First-principles data

In experiments on Sn (I41/amd), the volume is 27.05 Å³/atom (diffraction). At the CHGNet 0.3.0 (machine-learned potential) level, white tin (Sn) shows an atomic volume of 30.1 A^3/atom.
According to DFT (r2SCAN), monoclinic InPbBi (Cm, #8) has an atomic volume of 31.0 A^3/atom.
At the hybrid DFT (HSE06) level, tetragonal CsKCuBrCl6 (P4/nmm, #129) shows an atomic volume of 31.3 A^3/atom.
At the PET-OMat-S (machine-learned potential) level, orthorhombic FeRhNi4 (Amm2, #38) shows an atomic volume of 11.6 A^3/atom.
At the PET-OMAD-S (machine-learned potential) level, monoclinic Zr2NbVO8F2 (Cm, #8) shows an atomic volume of 14.0 A^3/atom.
According to MS0, trigonal ordered Si0.5Ge0.5C (P3m1, #156) (under 8 GPa pressure) has an atomic volume of 10.7 A^3/atom.
In the lab, unstrained Co2Al5 (P63/mmc) shows a volume of 13.67 Å³/atom (diffraction). At the DFT (PBEsol) level, hexagonal Co2Al5 (P63/mmc, #194) (biaxially strained by +1.6% in the (11-20) plane) shows an atomic volume of 13.8 A^3/atom.
When TeSeO4 (P1) is measured, the volume is 15.14 Å³/atom (diffraction). At the DFT (r2SCAN) level, orthorhombic TeSeO4 (Ima2, #46) shows an atomic volume of 15.6 A^3/atom.
At the hybrid DFT (HSE06) level, monoclinic IrSbP (P21/c, #14) (biaxially strained by -0.8% in the (001) plane) shows an atomic volume of 18.1 A^3/atom.
According to MS-B86bl, orthorhombic MoIr2Co (Amm2, #38) has an atomic volume of 13.5 A^3/atom.
According to hybrid DFT (HSE06), tetragonal Rb2AuBr7 (I4/mmm, #139) has an atomic volume of 38.2 A^3/atom.
At the DFT (r2SCAN) level, rhombohedral ordered CuCo2Sn0.75Si0.25 (R-3m, #166) (under 2 GPa pressure) (remark: doubtful) shows an atomic volume of 12.3 A^3/atom.
When unstrained FeWO4 (P2/c) is measured, the volume is 11.26 Å³/atom (diffraction). At the DFT (r2SCAN) level, ferberite (FeWO4) (P2/c, #13) (biaxially strained by +2.25% in the (001) plane) shows an atomic volume of 11.3 A^3/atom.
At the DFT (PBEsol) level, orthorhombic BaCr2O5 (Pmmn, #59) (under uniaxial strain of +3% in the [001] direction) shows an atomic volume of 14.0 A^3/atom.
According to DFT (PBEsol), Ni2ZrTi (C2/m) (at 2.5 GPa) has an atomic volume of 14.5 A^3/atom.
As measured, MgSiO3 (Pbca) at ambient pressure has a volume of 10.39 Å³/atom (diffraction). According to rigid-ion Morse (force field), MgSiO3 post-perovskite (Cmcm) (at 3 GPa) has an atomic volume of 8.6 A^3/atom.
In experiments on C4H4FN3O (P21/c) at ambient pressure, the volume is 9.46 Å³/atom (150 K, diffraction). At the r2SCAN+D3(BJ) level, C4H4FN3O (P21/c) (at 6 GPa) shows an atomic volume of 7.5 A^3/atom.
According to DFT (LDA), half-Heusler TiNiGe (under uniaxial strain of +2.4% in the [111] direction) has an atomic volume of 14.3 A^3/atom.
According to MACE-MPA-0 (machine-learned potential), orthorhombic Hf3InO (Cmcm, #63) has an atomic volume of 17.6 A^3/atom.
Measurements on unstrained GaSe (P63/mmc) find a volume of 24.24 Å³/atom (diffraction). According to SevenNet-l3i5+D3(BJ) (machine-learned potential), gamma-GaSe (under uniaxial strain of +0.5% in the [11-20] direction) has an atomic volume of 24.6 A^3/atom.
According to DFT (r2SCAN), tetragonal Zn2InSb2 (I4/mmm, #139) (biaxially strained by -1.2% in the (110) plane) has an atomic volume of 25.2 A^3/atom.
According to MACE-MPA-0 (machine-learned potential), rhombohedral Hf2Nb2WC5 (R3m, #160) (biaxially strained by +0.8% in the (0001) plane) has an atomic volume of 11.7 A^3/atom.
According to PET-OMat-S (machine-learned potential), Ni3Cu2Zn3 (Immm) (-3% biaxial strain in the (001) plane) has an atomic volume of 11.5 A^3/atom.
At the DFT (r2SCAN) level, CuAgSbO3 (Pc) shows an atomic volume of 13.5 A^3/atom.